Computed values

compound	symmetry	system	method	remark	result	expt.
α-CsPbBr₃	-	-	HSE06@PBE	-	theoretical band gap 2.4 eV	-
orthorhombic ordered Ge₀.₅Sn₀.₅O₂	Pmn2₁, #31	-	PBEsol	-	energy of formation -1.7 eV/atom	-
trigonal AuInSn₂	P3̄m1, #164	-	PBEsol	-	lattice constant a 4.466 Å; lattice constant c 5.915 Å; density 8.926 g/cm³; mean distance to the nearest neighbour 2.862 Å	-
β-Si₃N₄	-	-	PBE	doubtful: it includes the strain energy of another functional's geometry	energy of formation -1.0 eV/atom	formation enthalpy = -1.226 eV/atom (powder, 298.15 K, fluorine combustion calorimetry)
tetragonal LaLuGa₂O₆	P4/mmm, #123	-	RPBE	doubtful	hole mass (harmonic mean over directions) 1.846 m_e	-
tetragonal LuFe₂Pb₂	I4/mmm, #139	-	PBEsol	-	volume 20 Å³/atom	-
KHfPBr2	P-6m2	-	r2SCAN	without LO-TO splitting	top optical phonon 323 cm-1	-
hexagonal ScPbSbBr₂	P6̄m2, #187	-	WC	-	theoretical smallest direct gap 0.818 eV	-
HfZrO4	P-4m2	-1.5% biaxial strain in the (001) plane	PBE	-	static permittivity 60	Hf0.5Zr0.5O2 (alloy, Pca21): static permittivity = 33.66 (at 100 kHz, 12 nm ALD ferroelectric film between TiN electrodes, annealed at 500 °C, from butterfly-shaped voltage sweep, capacitance-voltage)
monoclinic ScTaO₄	C2/c, #15	-	PBEsol	without LO-TO splitting	top optical phonon 804 cm-1	-
t-ZrO₂	-	-	PBE+U	-	lowest optical phonon at the zone centre (negative if imaginary) 73.25 cm⁻¹	-
rhombohedral WCu	R3̄m, #166	-	PBE	-	density of states within about 0.2 eV of the Fermi level 0.637 states/eV per atom; mean Fermi velocity 5.650 10⁵ m/s	-
MoSe₂	-	2D sheet, with the lattice vectors of MoS₂	RPBE	-	theoretical smallest direct gap 1.829 eV	-
rhombohedral HgLaTe₂	R3̄m, #166	-	PBEsol+D3	doubtful: it includes the strain energy of another functional's geometry	energy of formation -0.8 eV/atom	-
tetragonal NiO	P4₂/mmc, #131	+1% [100] uniaxial strain	PBEsol	without LO-TO splitting	top optical phonon 674 cm-1	unstrained NiO (R-3m): highest zone-centre phonon = 398.6 cm⁻¹ (295 K, infrared reflectivity)
tetragonal Na₃NbO₈	I4̄2m, #121	-2% (001) biaxial strain	PBE	-	strain normal to the (001) plane 2.598 %	-